Simulation summary

[MS-PBEl] CaMgRh2O2 in Fmmm: atomic volume = 14.6 Å^3/atom
[DFT (r2SCAN)] Ba4ZnCd in Cmmm, -1.5% biaxial strain in the (001) plane: atomic volume = 44.8 Å^3/atom
[r2SCAN+SOC] Ti4CdC2P in P-6m2: atomic volume = 13.8 Å^3/atom
[rVV10] TlTeH in P-1: atomic volume = 29.8 Å^3/atom
[MACE-MPA-0 (machine-learned potential)] NaAlHfO4 in I-4: atomic volume = 16.7 Å^3/atom
[PET-OMAD-S (machine-learned potential)] PdTe3Se2 in P2/m: atomic volume = 25.9 Å^3/atom
[DFT-PBEsol] Ta3NbW4 in P4/mmm: atomic volume = 16.5 Å^3/atom
[optB88-vdW] Ti4Co7Ni in P2/m, at 20 GPa: atomic volume = 11.2 Å^3/atom
[DFT (r2SCAN)] VRu2Zn in P4/mmm: atomic volume = 13.3 Å^3/atom
[r2SCAN+SOC] Ti3TaIn2 in P-3m1: atomic volume = 18.2 Å^3/atom
[DFT (r2SCAN)] SiGe in P-6m2: atomic volume = 21.3 Å^3/atom
[hybrid DFT (HSE06)] Rh6CuNiAl4 in I4/mmm, -2.25% biaxial strain in the (100) plane: atomic volume = 12.6 Å^3/atom
[DFT (r2SCAN)] ε-Ti2N, -2% biaxial strain in the (110) plane: atomic volume = 11.9 Å^3/atom; vs observed: unstrained Ti2N (P42/mnm): volume 12.37 Å³/atom (diffraction)
[r2SCAN+SOC] PbCdSnTe3 in P3m1: atomic volume = 31.7 Å^3/atom
[DFT (LDA)] NiSn in P6_3/mmc, -1.5% uniaxial strain along [0001]: atomic volume = 16.3 Å^3/atom; vs observed: unstrained NiSn (P63/mmc): volume 18.18 Å³/atom (diffraction)
[r2SCAN-L] VMo2B2 in P4/mbm: atomic volume = 10.9 Å^3/atom